## PrNiP in P6₃/mmc
GGA-PBE results
remark: 4f levels left out
computed band gap on the k-point mesh, which may exceed the true gap (0 if below 0.1 eV): 0.00 eV

## C₂₆H₁₀F₂N₄S₂ in P1̄, under an applied pressure of 1 GPa
HSE06+D3 results
volume: 10.7 Å³ per atom
measured: C26H10F2N4S2 (P-1) at ambient pressure: volume = 11.63 Å³/atom (298 K, diffraction)

## Ca₂ZnSb₂ in C2/m, ε_biax = +1% in the (010) plane
HSE results
computed minimum direct band gap: 0.319 eV
strain energy per atom: 1.515 meV atom⁻¹
mean in-plane normal stress in the tension-positive convention: 0.852 GPa

## Mg₂PtO₄ in Cmmm
GGA-PBEsol results
K_0: 116 GPa